DFT results

## BrClFr5I3 (P1), Cm order with 42% unlike pairs
hybrid DFT (HSE06) results
remark: doubtful: it includes the strain energy of another functional's geometry
energy per atom referenced to the Cm-ordered phase with 37% unlike pairs: -0.467 meV per atom

## N4Rb2TiW (I-4), -1% biaxial strain in the (001) plane
DFT (PBEsol) results
mean atomic volume: 18.1 Å3/atom

## Ag6CoCu5 (Immm)
PET-OMat-S (machine-learned potential) results
lowest optical phonon frequency at Γ (imaginary shown as negative): 65.63 cm^-1

## PbSnCdSe3 (P21/m)
SevenNet-0 (machine-learned potential) results
remark: without LO-TO splitting
highest Γ-point phonon frequency: 161 cm^-1

## As2La8S3Sb2Se (C2/m)
SG4 results
density of states within about 0.4 eV of the Fermi energy: 0.439 states/eV per atom

## AgNb3Ta2 (Cmmm)
DFT (PBEsol) results
bulk modulus K: 185 GPa

## Ti5Co4Pt (P4/mmm)
DFT (PBEsol) results
remark: doubtful
net magnetization: 0.22 μB per atom

## H6K2NiPd (P-3m1)
PBEsol+DMFT results
largest persistent d-electron local moment in the paramagnet: 0.027 μ_B
largest equal-time local magnetic moment of any d shell: 0.965 μ_B
quasiparticle mass renormalization: 1.029

## double perovskite GeLa2MgO6, -1% biaxial strain in the (0001) plane
DFT (PBEsol) results
strain energy per atom: 2.732 meV per atom
average in-plane normal stress (+ tensile, − compressive): -3.499 GPa

## BeHg4MgS6 (Cm)
hybrid DFT (HSE06) results
lattice parameter a: 6.953 angstrom
b lattice parameter: 12.03 angstrom
lattice parameter c: 6.591 angstrom
theoretical density: 6.192 g/cm3
mean NN distance: 2.344 angstrom
angle between the a and c axes of the conventional cell: 90.11 deg

## InNZr2 MAX phase, -1.6% biaxial strain in the (0001) plane
HISS results
mean atomic volume: 16.9 Å3/atom

## Al2IrRh3W2 (Fmm2)
DFT (r2SCAN) results
density of states within about 0.4 eV of the Fermi energy: 0.314 states/eV per atom

## AlCoSc3 (P63/mmc), on the lattice of Sc3CoIn
DFT (r2SCAN) results
mean NN distance: 2.622 angstrom
mean Al-site bond distance (CN = 12): 3.297 angstrom

## HgS2Sn (P-3m1)
B1WC results
theoretical band gap: 0.73 eV

## RhGa (P213), +1% biaxial strain in the (001) plane
DFT (r2SCAN) results
mean atomic volume: 14.2 Å3/atom
lab value: unstrained RhGa (Pm-3m): volume 13.55 Å³/atom (diffraction)

## SrCa3Ir2Ag2N2 (Pmma)
DFT (r2SCAN) results
E_form: -0.62 eV per atom